Computed values

Crystal, Symmetry, System, experiment, Functional, Remark, Result
GeHfO4, P63mc, -, -, DFT (r2SCAN), -, m_e* 0.70 mₑ
B1 silver monochloride, -, ε_biax = +3% in the (110) plane, "unstrained AgCl (Fm-3m): highest zone-centre phonon 105 cm⁻¹ (290 K, far-infrared reflection)", DFT (PBEsol), without LO-TO splitting, highest-frequency Γ mode without LO–TO splitting 137 1/cm
TaS2 (tantalum disulphide), -, "sheet, biaxially strained in plane by +1%", -, DFT (PBE), -, average nearest-neighbour interatomic distance 2.487 angstrom; thickness t measured between outermost atomic centres 3.034 angstrom; distance from tantalum to the closest atom in its first coordination shell 2.487 angstrom; distance from tantalum to the furthest atom in its first coordination sphere 2.487 angstrom
SrMn3V4O12 (strontium manganese vanadium oxide), C2/m, -, -, PBE+U, -, a-axis length 10.66 angstrom; b-axis length 7.606 angstrom; lattice parameter c 7.463 angstrom; β (conventional cell) 134.1 deg
scrutinyite (plumbic oxide), -, ε_biax = -1% in the (100) plane, -, DFT (PBEsol), -, total energy per atom referenced to zero strain 1.112 meV per atom; direction-averaged in-plane stress σ_ip (positive for tension) -1.026 GPa
Al4As3Sb, Cm, -, -, DFT (PBEsol), -, volume 24 Å³ per atom
KNiVO4 (potassium nickel vanadium oxide), R-3, -, -, PBE+U, -, a-axis length 5.102 angstrom; lattice parameter c 28.92 angstrom
CaRuO3 (calcium ruthenium trioxide), Imma, -, CaRuO3 (Pnma): volume 11.29 Å³/atom (diffraction), MACE-MPA-0 (machine-learned potential), -, volume 12 Å³ per atom